First-principles data

## Na4AuIBrCl (space group P2/m)
PBEsol results
volume: 27 Å³ per atom

## B33 NiTi, (001) biaxial strain, ε = -1.5%
TM results
volume: 13 Å³ per atom
measured: unstrained NiTi (P21/m): volume 13.68 Å³/atom (diffraction)

## AsNbPTa (space group Cm, #8)
r²SCANh results
volume: 17 Å³ per atom

## ZrZnAg (space group P4/nmm)
LDA results
volume: 17 Å³ per atom

## PtCu$_3$ intermetallic (space group C2/m, #12)
MACE-MPA-0 (machine-learned potential) results
volume: 13 Å³ per atom

## Ga$_6$AlAs$_7$ (gallium aluminum arsenide) (space group R3m, #160)
PET-MAD-S 1.6 (machine-learned potential) results
volume: 23 Å³ per atom

## ordered MnSb$_{0.2}$As$_{0.8}$ (space group Immm, #71)
HSE06 results
volume: 19 Å³ per atom

## ordered Ge$_{0.75}$Sn$_{0.25}$O$_2$ (space group C2/m, #12)
r2SCAN results
volume: 10 Å³ per atom

## La4Mg3Ga (space group R-3m), +3% uniaxial strain along [1-100]
PBEsol results
volume: 29 Å³ per atom

## AsCs$_2$F$_6$K (space group Fm-3m, #225)
PBEsol results
volume: 19 Å³ per atom

## TaPt$_5$ intermetallic (space group Cmmm, #65), at a pressure of 4 GPa
r²SCAN+SOC results
volume: 15 Å³ per atom

## Ti$_2$W$_3$ intermetallic (space group R-3m, #166)
OFR2 results
volume: 16 Å³ per atom

## ZnTiN$_2$ (zinc titanium nitride) (space group I-42d, #122), (001) biaxial strain, ε = +3%
r2SCAN results
volume: 12 Å³ per atom

## CGe$_2$Si$_4$Sn (space group Pm, #6)
r2SCAN results
volume: 19 Å³ per atom

## Si7C (space group Pmm2), -2.4% uniaxial strain along [010]
SCAN results
volume: 17 Å³ per atom

## Ti$_2$Zr$_4$N$_3$ (titanium zirconium nitride) (space group Cm, #8)
PET-OMAD-S (machine-learned potential) results
volume: 14 Å³ per atom